compound & space group & case & theory & remark & result & measured \\
\hline
monoclinic N6 Sc5 Y1 & No. 12 & - & MACE-MPA-0 (machine-learned potential) & - & volume per atom 12.1 Å³/atom & - \\
tetragonal O5 V1 W1 & No. 107 & P = 20 GPa & PBE & - & density of states within about 0.2 eV of the Fermi energy 0.273 states/eV per atom & - \\
hexagonal Co1 Fe1 Sn2 & No. 191 & (0001) biaxial strain, ε = +3.6% & r2SCAN+rVV10 & - & density of states within about 0.4 eV of the Fermi energy 0.692 states/eV per atom; degree of spin polarisation around EF -32.28 %; largest single-site spin moment (m_max) 2.724 μ_B & - \\
Li2TaNbO6 & R-3 & +2% biaxial strain in the (0001) plane, other dimensions held & PBE & doubtful: it includes the strain energy of another functional's geometry & E_strain -3.973 meV per atom & - \\
trigonal Ag1 Co2 Rh1 & No. 156 & - & PBE & - & E_form 0.19 eV per atom & - \\
hexagonal B1 N1 & No. 187 & (0001) biaxial strain, ε = +3% & optB88-vdW & - & volume per atom 9.4 Å³/atom & unstrained B1 N1 (F-43m): volume 5.91 Å³/atom (diffraction) \\
orthorhombic Nb1 S8 Ti2 V1 & No. 47 & - & PBE & - & a-axis length 3.350 Å; b-axis lattice constant 8.339 Å; lattice parameter c 8.381 Å; crystallographic density Dx 3.518 g/cm³; average nearest-neighbor distance 2.371 Å; minimum first-shell coordination distance d_min of S 2.333 Å & - \\
CdZnSe2 & R3m & - & PBE+D4 & - & calculated min. direct gap 0.683 eV & CdZnSe2 (alloy, F-43m): band gap 2.1 eV (experimental value quoted from Adachi's 2009 compilation) \\
O4 S1 Sn1 & - & 2D form, both in-plane lattice constants changed by +1% & r²SCAN & - & electron affinity (EA) 3.42 eV & - \\
B2 CoGa & Pm-3m & -4.5% biaxial strain in the (001) plane & PET-MAD-S 1.6 (machine-learned potential) & - & volume per atom 11.2 Å³/atom & unstrained CoGa (Pm-3m): volume 11.92 Å³/atom (diffraction) \\
monoclinic Co7 Ge7 Pt1 Si1 & No. 8 & (010) biaxial strain, ε = -1% & r2SCAN+rVV10 & - & E_strain 2.072 meV per atom; mean biaxial stress (tension positive) -2.208 GPa & - \\
beta-brass (CuZn) & - & - & PBEsol & - & E_form -0.10 eV per atom & formation enthalpy -24.1 kJ/mol (ordered) \\
hexagonal Mo1 S1 Se1 & No. 187 & -2.4% axial strain in the [1-100] direction & PBE+D3(BJ) & without LO-TO splitting & highest-frequency Γ mode without LO–TO splitting 460 cm⁻¹ & Mo1 S1 Se1 (Janus 2H-type monolayer, P3m1): highest zone-centre phonon 441 cm⁻¹ (monolayer, 298 K, Raman) \\
tetragonal Hf1 O8 Ti1 Zr2 & No. 111 & - & PBEsol & doubtful & effective mass of electrons 2.58 m_e & - \\
B2 NiAl & No. 221 & +3.6% axial strain in the [001] direction & r²SCAN & - & density of states within about 0.2 eV of the Fermi energy 0.407 states/eV per atom; average Fermi velocity 7.096 10⁵ m/s; uniaxial stress σ (positive in tension) 4.359 GPa & - \\
demicheleite-(Cl) (BiSCl) & No. 62 & - & LDA & - & volume per atom 24.3 Å³/atom & volume 25.79 Å³/atom (diffraction) \\
orthorhombic C4 Pb1 Si4 Sn1 & No. 44 & - & r2SCAN+rVV10 & doubtful: it includes the strain energy of another functional's geometry & E_form 0.21 eV per atom & - \\
tetragonal K2 O5 Si2 & No. 88 & - & PBE+D3(BJ) & - & effective mass of electrons 0.52 m_e & - \\
tetragonal O4 Ta1 Y1 & No. 115 & - & HSEsol & - & calculated min. direct gap 4.223 eV & O4 Ta1 Y1 (C2/c): optical gap 5.0 eV (single crystal, absorption edge from Tauc plots of polarized transmittance) \\
tetragonal Ga1 In2 N4 Sc1 & No. 82 & - & PBEsol & doubtful & harmonic mean of the directional hole effective masses 2.830 m_e & - \\
monoclinic Ge1 N2 O1 Si1 & No. 9 & - & GLLB-SC & doubtful & harmonic mean of the directional hole effective masses 5.170 m_e & - \\
monoclinic Al1 As3 Ga5 P3 & No. 6 & (010) biaxial strain, ε = +1.2% & PBE & - & E_strain 2.737 meV per atom; mean biaxial stress (tension positive) 1.769 GPa & - \\
tetragonal In2 Te5 & No. 87 & +0.75% axial strain in the [001] direction & PBE & doubtful: the k-points may have missed a band edge, or a crossing of bands & calculated band gap 0.81 eV & - \\
tetragonal Pb2 S1 Se1 & No. 123 & (110) biaxial strain, ε = -2.4% & PBEsol+SOC & - & volume per atom 25.7 Å³/atom & - \\
B20 MnSi & - & - & rev-vdW-DF2 & - & density of states within about 0.2 eV of the Fermi energy 0.693 states/eV per atom; degree of spin polarisation around EF -39.60 %; largest single-site spin moment (m_max) 0.966 μ_B & ordered moment 0.4 μB (B20, for Mn, approximate, helical ordered state) \\
cubic Ga1 In3 N4 & No. 215 & (110) biaxial strain, ε = +3.6% & GFN1-xTB (tight binding) & - & E_strain 17.83 meV per atom; mean biaxial stress (tension positive) 4.782 GPa & - \\
Ge4SSe7 & C2 & +1.5% biaxial strain in the (010) plane, other dimensions held & r²SCAN & - & E_strain 2.222 meV per atom; mean biaxial stress (tension positive) 0.828 GPa & - \\
ZrO2 & Pbca & - & vdW-DF-cx & - & calculated band gap 3.73 eV & ZrO2 (P21/c): band gap 5.5 eV \\
orthorhombic Hf1 S10 Zr4 & No. 71 & - & HSE06 & - & calculated min. direct gap 0.529 eV & - \\
hexagonal Lu1 Ni5 & No. 191 & (11-20) biaxial strain, ε = +1.2% & PBEsol & - & magnetic moment per atom 0.23 μB per atom & - \\
tetragonal C1 Ge2 O2 & No. 119 & - & PBE+D3(BJ) & doubtful & harmonic mean of the directional hole effective masses 0.652 m_e & - \\
monoclinic Al1 B5 N4 P2 & No. 8 & - & PBE & - & density of states within about 0.4 eV of the Fermi energy 0.118 states/eV per atom & - \\